With SevenNet-0 (machine-learned potential), we obtain for In3ScO6 [R-3] (ordering with R-3 symmetry, 50% of pairs unlike) an E_f of -2.07 eV per atom.
With DFT-HSE06, we obtain for CsErSe4 [P4/nbm] (+1.6% uniaxial strain along [001]) (remark: not the ground state) a largest local magnetic moment (spin contribution) of 2.998 μ_B.
With DFT-PBEsol, we obtain for Fe2Co3Pt3 [Pmmm] a calculated band gap of 0.00 eV.
With PBE+D3(BJ), we obtain for ZnGa2Se4 [Ama2] a volume per atom of 24.2 Å³ per atom.
Calculations on InAuO [Cmme] (biaxial ε∥ = -0.75%, (001) plane) with DFT-PBE yield a volume per atom of 21.5 Å³ per atom.
With DFT-PBE, we obtain for Ba2ZrTiO6 [Fm-3m] (at 7.5 GPa) a volume per atom of 13.4 Å³ per atom.
Calculations on SrGaGeH [P3m1] (biaxial ε∥ = +2%, (10-10) plane) with DFT-PBE yield a calculated band gap of 0.20 eV.
Calculations on Sr3HfTi2O9 [P4/mmm] (biaxial ε∥ = -0.8%, (110) plane) with DFT-r2SCAN yield a total energy per atom referenced to zero strain of 2.074 meV atom⁻¹ and a mean in-plane stress σ∥ (positive = tensile) of -3.098 GPa.
With PET-OMAD-S+D3(BJ) (machine-learned potential), we obtain for cinnabar-type HgTe (uniaxially strained by -0.75% along [1-100]) a volume per atom of 27.5 Å³ per atom. Experimentally, unstrained HgTe (F-43m) has a volume of 33.70 Å³/atom (diffraction).
With DFT-PBE, we obtain for ilmenite-type MgMnO3 a net spin moment of 0.00 μB per atom.
With DFT-r2SCAN, we obtain for Zr3N2O3 [Cmc21] (biaxial ε∥ = -0.75%, (001) plane) a hole conductivity effective mass (directional harmonic mean) of 1.891 m_e, a total energy per atom referenced to zero strain of 2.086 meV atom⁻¹ and a mean in-plane stress σ∥ (positive = tensile) of -2.884 GPa.
With DFT (LDA), we obtain for Hg2Bi [P6/mmm] (remark: doubtful) an electronic density of states near the Fermi level (within about 0.2 eV) of 0.488 states/eV per atom.